Zn₃SeTe₂ [P6₃mc, No. 186] / GGA-PBEsol / volume 26.1 Å³ per atom
Au₂ZnGa₂ [P3̄m1, No. 164] / r²SCAN / volume 17.9 Å³ per atom
Sr₄Ca₂SSe₃Te₂ [C2/m, No. 12] / HSE / volume 31.2 Å³ per atom
Rb2GeClBr3 [Immm] / GGA-PBEsol / volume 33.9 Å³ per atom
Rb₂Al₃ [I4/mmm, No. 139] / HSE / volume 32.5 Å³ per atom
Rb6AsBi [P-6m2] / r²SCAN / volume 47.6 Å³ per atom
AgInSe₂O₈ [C2/m, No. 12] / MACE-MPA-0 (machine-learned potential) / volume 16.2 Å³ per atom
ZnTiO₃ [Cmc2₁, No. 36] / GGA-PBEsol / volume 10.5 Å³ per atom
Mg₃HgTe₄ [P4̄3m, No. 215] / PBEsol+D3 / volume 32.6 Å³ per atom
Hf6Zn4InPb [I4/mmm] / GGA-PBEsol / volume 18.8 Å³ per atom
LaFeSi₂ [R3̄m, No. 166] / GGA-PBEsol / volume 17.6 Å³ per atom
Ag₃Sb [P6₃/mmc, No. 194] / r²SCAN / volume 19.4 Å³ per atom [measured: Ag3Sb (Pmm2): volume 18.69 Å³/atom (diffraction)]
ScZrS₃ [P6̄c2, No. 188] / GGA-PBEsol / volume 21.0 Å³ per atom
Ni8Cu [I4/mmm] / SevenNet-l3i5 (machine-learned potential) / volume 10.9 Å³ per atom
GaIn₂N₃ [Imm2, No. 44] / PET-OMat-S (machine-learned potential) / volume 14.5 Å³ per atom
V₂O₃ [C2/m, No. 12] / r²SCAN / volume 9.5 Å³ per atom [measured: V2O3 (R-3c): volume 9.86 Å³/atom (diffraction)]